With MACE-MPA-0 (machine-learned potential), we obtain for ordered ZnS0.5Se0.5 (R-3m, #166) a cell volume per atom of 17.9 Å³/atom. Calculations on Ge2Si (P3m1, #156) (-2% uniaxial strain parallel to [11-20]) with DFT-r2SCAN yield a cell volume per atom of 21.5 Å³/atom. Calculations on orthorhombic tridymite (SiO2) (C222_1, #20) (-4.5% uniaxial strain parallel to [010]) with DFT-PBE yield a cell volume per atom of 15.5 Å³/atom. Experiment gives unstrained SiO2 (C2221) a volume of 15.08 Å³/atom (diffraction). With DFT-PBE, we obtain for Zn2HfSnN4 (Pc, #7) (+0.75% uniaxial strain parallel to [010]) a cell volume per atom of 13.9 Å³/atom. Calculations on Ru3Co2Al5 (C2/m, #12) with PET-OMat-S (machine-learned potential) yield a cell volume per atom of 12.9 Å³/atom. With PET-OMat-S (machine-learned potential), we obtain for PtVCSn (P3m1) (at 12 GPa) a cell volume per atom of 15.6 Å³/atom. Calculations on CuAu-ordered Ga0.5Al0.5N (under biaxial strain of -2% in the (001) plane) with MACE-MPA-0+D3(BJ) (machine-learned potential) yield a cell volume per atom of 10.7 Å³/atom. With DFT-PBEsol, we obtain for defect chalcopyrite HgGa2Se4 (I-4) (-0.75% uniaxial strain along [001]) a cell volume per atom of 25.3 Å³/atom.